Simulation summary

## HfGeSeTe3 [Cmc21]
revPBE0 results
computed band-gap energy: 1.57 eV

## α-cristobalite GeO₂ [P4₁2₁2], -2.4% [110] uniaxial strain
evGW0@r2SCAN results
computed band-gap energy: 6.70 eV
measured: unstrained GeO2 (amorphous): optical gap = 5.63 eV

## ZnInGaSnN₄ [Amm2], Cm ordered phase, 50% dissimilar pairs
DFT (PBEsol) results
computed band-gap energy: 0.00 eV

## CsKSF₆ [P312], cell parameters taken from CsKSeF₆
DFT (r2SCAN) results
computed band-gap energy: 4.34 eV

## C₁₀H₆Cl₂N₂S₂ [P-1], 3 GPa
HSE06+D3(BJ) results
computed band-gap energy: 2.93 eV

## Sc₅CuSe₆S₂ [R3m], (0001) biaxial strain, ε = -0.5%
N12-SX results
computed band-gap energy: 1.87 eV

## NbSn2S6 [R-3]
hybrid DFT (HSE06) results
computed band-gap energy: 0.00 eV

## half-Heusler YNiSb
GW (G₀W₀@PBE) results
computed band-gap energy: 0.86 eV

## Sn4Ge2Se3Te3 [P2/m], at 4 GPa
DFT (LDA) results
computed band-gap energy: 0.00 eV

## BiNbO₄ [Cmc2₁], (001) biaxial strain, ε = -1.5%
hybrid DFT (HSE06) results
computed band-gap energy: 3.85 eV
measured: unstrained BiNbO4 (Pnna): band gap = 3.08 eV (powder, diffuse reflectance)

## SnC₆Si [Amm2]
rev-vdW-DF2 results
computed band-gap energy: 0.00 eV

## wolframite-type GaTaO4 [P2/c], +3% biaxial strain in the (001) plane, other dimensions held
r2SCANh results
computed band-gap energy: 4.80 eV
measured: unstrained GaTaO4 (P2/c): band gap = 4.61 eV (powder, diffuse reflectance)